First-principles data

crystal & symmetry & system & method & remark & volume [Å³/atom] & experiment \\
\hline
C3MoTaV & No. 156 & - & DFT (PBEsol) & - & 10.0 & - \\
Pb3Te7Zr2 & No. 139 & - & PET-OMAD-S (machine-learned potential) & - & 32.5 & - \\
AlCsO4Si & No. 30 & - & DFT (PBEsol) & - & 16.5 & AlCsO4Si (Pna21): volume 16.22 Å³/atom (diffraction) \\
GeNi4Si & No. 187 & 12 GPa & DFT (PBE) & - & 10.9 & - \\
GaScN2 & Cm & - & MACE-MPA-0+D3(BJ) (machine-learned potential) & - & 12.7 & - \\
C2SiTa & No. 156 & under uniaxial strain of -3.6% in the [0001] direction & SevenNet-l3i5 (machine-learned potential) & - & 12.1 & - \\
NSe3Zn & No. 12 & - & DFT-LDA & - & 18.9 & - \\
PbHfO3 (lead hafnate) & No. 99 & under uniaxial strain of +1.6% in the [001] direction & PET-OMat-S (machine-learned potential) & - & 14.6 & unstrained PbHfO3 (Pbam): volume 13.97 Å³/atom (diffraction) \\
I2PRb5 & No. 123 & 1 GPa & PBE+D3 & - & 48.6 & - \\
Li3Na3Sb2 & No. 156 & - & RPBE & - & 26.2 & - \\
MgAl2O4 (magnesium aluminate) & No. 160 & biaxially strained by -1.5% in the (0001) plane & LAK & - & 9.2 & unstrained MgAl2O4 (Fd-3m): volume 9.45 Å³/atom (diffraction) \\
O7Sb2Si & No. 176 & - & r2SCAN meta-GGA & - & 14.5 & - \\
MoSi6W2 & No. 12 & biaxially strained by -1% in the (001) plane & DFT (PBEsol) & - & 13.2 & - \\
BaCaTi2O6 & P4mm & +1% uniaxial strain along [110] & MACE-MPA-0 (machine-learned potential) & - & 12.7 & - \\
O6PbSrTi2 & No. 123 & - & PET-OMat-S (machine-learned potential) & - & 12.4 & - \\
Cd5S3Se2 & R3m & - & DFT-LDA & - & 25.4 & - \\
Cd2Pd & No. 139 & - & optB88-vdW & - & 18.7 & - \\
Ge2BiSbTe5 & R3m & - & DFT-LDA & - & 29.5 & - \\
I2PPbY & No. 187 & 4 GPa & PET-OMAD-S+D3(BJ) (machine-learned potential) & - & 33.3 & - \\
NbO6Pb2Sn & No. 123 & - & DFT (PBEsol) & - & 14.0 & - \\
FeNbO4 (iron(III) niobate) & No. 119 & - & vdW-DF-C09 & not the ground state & 12.3 & FeNbO4 (P2/c): volume 10.82 Å³/atom (diffraction) \\
AsFeOsSb3 & No. 6 & under uniaxial strain of +3% in the [010] direction & DFT (PBEsol) & - & 19.5 & - \\
BaHf2O6Sr & No. 123 & under uniaxial strain of +1% in the [110] direction & DFT (PBE) & doubtful: the cells may differ in a second way, such as a distortion that only some of them made, so their differences needn't come from the stated change & 14.6 & - \\
Al9Nb2TaTi4 & No. 47 & - & PET-OMat-S (machine-learned potential) & - & 16.4 & - \\